Formula  Symmetry  Case  Functional  Volume per atom [A^3/atom]  experiment
orthorhombic NiSi<sub>4</sub>Ti<sub>3</sub>  #25  -  PET-MAD-S 1.6 (machine-learned potential)  14  -
orthorhombic ordered Sn<sub>0.125</sub>Ge<sub>0.875</sub>  #25  -  PET-MAD-S 1.6 (machine-learned potential)  25  -
monoclinic NiSi<sub>8</sub>Ti<sub>7</sub>  #6  -  GGA-PBEsol  14  -
Bh CoPt  P-6m2  at 6 GPa  MEAM (force field)  13  CoPt (P4/mmm) at ambient pressure: volume 13.34 Å³/atom (diffraction)